DFT results

Task: estimate the DFT-PBE result for the magnesium cadmium zinc oxide Mg2Cd2Zn3O7 (R3m, rhombohedral) ((0001) biaxial strain, ε = +1.2%).
Answer: energy relative to the unstrained structure 2.054 meV atom⁻¹ and direction-averaged in-plane stress σip (positive for tension) 2.161 GPa

Q: What does DFT-HSE06 give for Ga7AlN8 (Cm)?
A: The calculated direct band gap is 3.482 eV.

Q: What does MACE-MPA-0 (machine-learned potential) give for the cobalt iridium silicide Co2IrSi6 (Immm, orthorhombic) (remark: without LO-TO splitting)?
A: The highest phonon wavenumber at q = 0 (without LO–TO splitting) is 382 cm-1.

Q: What does rSCAN give for 4H-ZnS (relaxed from P63mc polymorph 2) (remark: doubtful: it includes the strain energy of another functional's geometry)?
A: The total energy per atom referenced to the wurtzite (B4) structure is -1.29 meV atom⁻¹.

Task: estimate the DFT-PBEsol result for the hafnium tantalum silicide HfTaSi2 (R-3m, rhombohedral).
Answer: volume 18 Å³ per atom

Task: estimate the DFT-r2SCAN result for BaVOF4 (Fdd2, orthorhombic).
Answer: magnetic moment per atom 0.1 μ_B/atom

Q: What does DFT-r2SCAN give for HfMoN2 (P3m1)?
A: The formation enthalpy is -1.0 eV per atom.

Q: What does GFN1-xTB (tight binding) give for WMoSe4 (P-6m2) (+2.4% biaxial strain in the (0001) plane)?
A: The volume is 20 Å³ per atom.

Task: estimate the revPBE result for BaTiO3 (Amm2) (+1.2% biaxial strain in the (100) plane) (remark: without LO-TO splitting).
Answer: highest phonon wavenumber at q = 0 (without LO–TO splitting) 591 cm-1
When unstrained BaTiO3 (Amm2) is measured, the highest zone-centre phonon is 532 cm⁻¹ (Raman scattering).

Q: What does MACE-MPA-0 (machine-learned potential) give for the lithium tantalum sulfide Li7TaS6 (R3, rhombohedral)?
A: The bulk elastic modulus is 40 GPa.

Q: What does DFT-PBEsol give for Ta2W4CN5 (P3m1, trigonal) (remark: doubtful: it includes the strain energy of another functional's geometry)?
A: The formation enthalpy is -0.7 eV per atom.

Task: estimate the r²SCAN+rVV10 result for GeBi2Te4 (R3m, rhombohedral).
Answer: volume 33 Å³ per atom
In experiments on GeBi2Te4 (R-3m), the volume is 29.61 Å³/atom (diffraction).